First-principles data

| compound | space group | system | method | remark | result | observed |
|---|---|---|---|---|---|---|
| La<sub>2</sub>ScTiO<sub>6</sub> | P4/mmm, tetragonal | - | GGA-PBE | - | density of states within about 0.2 eV of the Fermi level 0.498 states/eV per atom; spin polarisation near the Fermi level 13.73 %; largest spin moment on one atom 0.199 μB | - |
| MoRe | Cmm2, orthorhombic | - | GGA-PBE | - | longest distance from Mo to its first shell of neighbours 2.742 Å | - |
| TiMoS<sub>4</sub> | P-6m2, hexagonal | - | PET-MAD-S 1.6 (machine-learned potential) | doubtful: it includes the strain energy of another functional's geometry | formation energy -1.16 eV per atom | - |
| NaLaRu<sub>2</sub>O<sub>6</sub> | Fm-3m, cubic | - | GGA-PBE | - | computed band gap 0.00 eV | - |
| zinc-blende Sn<sub>0.5</sub>Ge<sub>0.5</sub> | - | (001) plane strained biaxially by -1.5% | GGA-PBEsol | - | density 5.666 g/cm³; mean distance to the nearest neighbour 2.631 Å; shortest distance from Sn to its first shell of neighbours 2.631 Å; longest distance from Sn to its first shell of neighbours 2.631 Å; strain normal to the (001) plane 1.399 % | - |
| TiMo<sub>6</sub>Al | Pm-3, cubic | uniaxially strained by +1.5% along [111] | RPBE | - | density of states within about 0.2 eV of the Fermi level 0.748 states/eV per atom; energy relative to the unstrained cell 2.101 meV/atom; uniaxial stress, positive in tension 2.712 GPa | - |
| Ga<sub>2</sub>AlP<sub>3</sub> | P3m1, trigonal | - | GGA-PBE | - | formation energy -0.49 eV per atom | - |
| cubic PbTiO3 | Pm-3m | at 7.5 GPa | HSE06 | - | computed smallest direct gap 2.646 eV | - |
| Ba<sub>2</sub>RuFeO<sub>6</sub> | P-3m1, trigonal | - | PBE+U | - | magnetic moment 0.20 μB per atom | - |
| AuIn<sub>2</sub> | Fm-3m, cubic | - | GGA-PBEsol | - | density of states within about 0.2 eV of the Fermi level 0.347 states/eV per atom; mean Fermi velocity 11.42 10⁵ m/s | - |
| Cu3Bi2 | P-3m1 | - | PET-OMAD-S (machine-learned potential) | - | volume 20.1 Å³ per atom | - |
| Li<sub>2</sub>GeMoSe<sub>6</sub> | R-3, rhombohedral | - | PET-MAD-S 1.6 (machine-learned potential) | - | shear modulus (Hill average) 19.97 GPa; Young's modulus (Hill average) 52.53 GPa; elastic constant C11 74.26 GPa; elastic constant C12 22.71 GPa; elastic constant C13 37.12 GPa; elastic constant C33 92.76 GPa | - |
| Li<sub>4</sub>TeO<sub>5</sub> | P-1, triclinic | - | GGA-PBEsol | - | lattice constant a 5.111 Å; lattice constant b 5.167 Å; lattice constant c 7.766 Å; density 4.268 g/cm³; mean distance to the nearest neighbour 1.975 Å; shortest distance from Li to its first shell of neighbours 2.019 Å | a = 5.098, b = 5.175, c = 7.749 Å (on the paper's own axes) |
| Al3SbAs2 | P3m1 | - | PW91 | - | hole mass (harmonic mean over directions) 0.236 m_e | - |
| TiNi<sub>5</sub> | F-43m, cubic | - | MACE-MPA-0 (machine-learned potential) | - | lowest optical phonon at the zone centre (negative if imaginary) 65.52 cm⁻¹ | - |
| HfTaSi | Amm2, orthorhombic | uniaxially strained by -1.5% along [010] | GGA-PBE | - | lattice constant a 4.492 Å; lattice constant b 3.472 Å; lattice constant c 13.47 Å; density 12.25 g/cm³; mean distance to the nearest neighbour 2.767 Å; shortest distance from Ta to its first shell of neighbours 2.686 Å | - |
| gamma-InSe | - | - | PET-OMat-S+D3(BJ) (machine-learned potential) | - | elastic constant C44 10.41 GPa; Poisson's ratio (Hill average) 0.276 | - |
| MgSnO<sub>2</sub> | P2<sub>1</sub>/m, monoclinic | - | GGA-PBEsol | - | lattice constant a 4.980 Å; lattice constant b 3.508 Å; lattice constant c 7.463 Å; density 4.577 g/cm³; mean distance to the nearest neighbour 2.036 Å; β of the conventional cell 103.1 ° | - |
| FePtPd<sub>2</sub> | Fm-3m, cubic | at a pressure of 4 GPa | PET-OMat-S (machine-learned potential) | - | volume 14.7 Å³ per atom | - |
| La<sub>2</sub>PtZnGe<sub>2</sub> | P-6m2, hexagonal | - | GGA-PBEsol | - | formation energy -0.89 eV per atom | - |
| Na<sub>6</sub>S<sub>5</sub>O | P3, trigonal | - | GGA-PBEsol | - | lattice constant a 7.490 Å; lattice constant c 5.306 Å; density 2.024 g/cm³; mean distance to the nearest neighbour 2.264 Å; shortest distance from O to its first shell of neighbours 1.717 Å; longest distance from O to its first shell of neighbours 1.717 Å | - |
| GeSiN<sub>2</sub>O | Cc, monoclinic | (010) plane strained biaxially by +1.5% | GGA-PBEsol | doubtful | hole mass (harmonic mean over directions) 4.029 m_e; energy relative to the unstrained cell 4.526 meV/atom | - |
| ordered Li<sub>2</sub>Sn<sub>0.5</sub>Si<sub>0.5</sub>P<sub>2</sub> | Amm2, orthorhombic | - | GGA-PBEsol | - | density of states within about 0.2 eV of the Fermi level 0.223 states/eV per atom | - |
| Cu<sub>2</sub>Se | Pn-3m, cubic | - | GGA-PBEsol | doubtful | hole mass (harmonic mean over directions) 0.654 m_e | Cu2Se (α, Fm-3m): hole mass = 0.5 m_e |
| Ru<sub>3</sub>Co<sub>6</sub>Ni<sub>5</sub> | P3m1, trigonal | - | GGA-PBEsol | - | computed band gap 0.00 eV | - |
| LiRuIn<sub>2</sub> | Fm-3m, cubic | - | GGA-PBE | - | density of states within about 0.2 eV of the Fermi level 0.524 states/eV per atom; mean Fermi velocity 6.159 10⁵ m/s | - |
| Sr<sub>2</sub>TiSnO<sub>6</sub> | P4/mmm, tetragonal | - | GGA-PBE | - | computed band gap 1.90 eV | - |
| ScInO<sub>3</sub> | R32, rhombohedral | R32 ordering, 88% unlike pairs | GGA-PBEsol | - | formation energy -2.62 eV per atom | - |
| W2GeSiO8 | Pmmm | - | r²SCAN+rVV10 | - | density of states within about 0.4 eV of the Fermi level 0.279 states/eV per atom | - |
| PbGe<sub>3</sub>O<sub>8</sub> | Cmmm, orthorhombic | - | GGA-PBE | - | volume 10.9 Å³ per atom | - |
| Ca<sub>2</sub>ScTaO<sub>6</sub> | Amm2, orthorhombic | - | GGA-PBE | - | formation energy -3.08 eV per atom | - |
| BN | Fmm2, orthorhombic | - | LDA | - | lowest optical phonon at the zone centre (negative if imaginary) 754.9 cm⁻¹ | - |